DFT results

| Crystal | Space group | Case | experiment | Functional | Remark | Result |
|---|---|---|---|---|---|---|
| CuAl₂ | I4/mmm | at p = 9 GPa | - | DFT (PBEsol) | - | lowest zone-centre optic mode frequency (negative when imaginary) 189.6 1/cm |
| SnMo₂TiS₈ | C2/m | - | - | GFN1-xTB (tight binding) | - | average volume per atom 19.4 Å³ per atom |
| ZnSiO₃ | R32 | - | - | HSE06@PBE | - | theoretical lowest direct bandgap 5.718 eV |
| hexagonal ZnTe | P6₃mc | - | volume 27.59 Å³/atom (diffraction) | r2SCAN meta-GGA | - | average volume per atom 28.6 Å³ per atom |
| GaCr₃O | Pm3̄m | at p = 10 GPa | - | vdW-DF-cx | - | average volume per atom 10.6 Å³ per atom |
| PbZrBa₂O₆ | P4/mmm | - | - | LAK | doubtful: it includes the strain energy of another functional's geometry | E_form -2.74 eV atom⁻¹ |
| AlBN₂ | P3m1 | at p = 3 GPa | - | PBE+D3(BJ) | - | average volume per atom 10.3 Å³ per atom |
| TlPbI2Br | P4/mmm | at 3 GPa | - | BLYP | - | average volume per atom 45.0 Å³ per atom |
| Li2TaNbO6 | R3 | -1.6% biaxial strain in the (0001) plane | - | DFT (PBEsol) | - | unit-cell edge length a 5.045 Å; cell length c 13.91 Å; calculated density 6.235 g/cm^3; mean distance to the closest neighbouring atom 1.912 Å; shortest Li–neighbor distance in the first coordination shell 1.990 Å; maximum distance from Li to its first-shell neighbors 2.245 Å |
| TaVMoC3 | P3m1 | - | - | MACE-MPA-0 (machine-learned potential) | - | elastic tensor component C44 177.1 GPa |
| TiGeSiO6 | P2 | -2% biaxial strain in the (001) plane | - | r2SCAN meta-GGA | - | maximum distance from Si to its first-shell neighbors 1.616 Å; ε_⊥ (normal to the (001) plane) 2.319 % |
| TiMoNb3Ru5 | Pm | - | - | DFT (PBE) | - | theoretical bandgap 0.00 eV |